{"formula": "LaTaO4", "sg": "P-4m2", "experiment": "LaTaO4 (P21/c): highest zone-centre phonon 832 cm⁻¹ (polycrystal, 97.5% dense, infrared reflectivity fit)", "xc": "MACE-MPA-0+D3(BJ) (machine-learned potential)", "remark": "without LO-TO splitting", "highest Γ-point phonon frequency [cm^-1]": 668}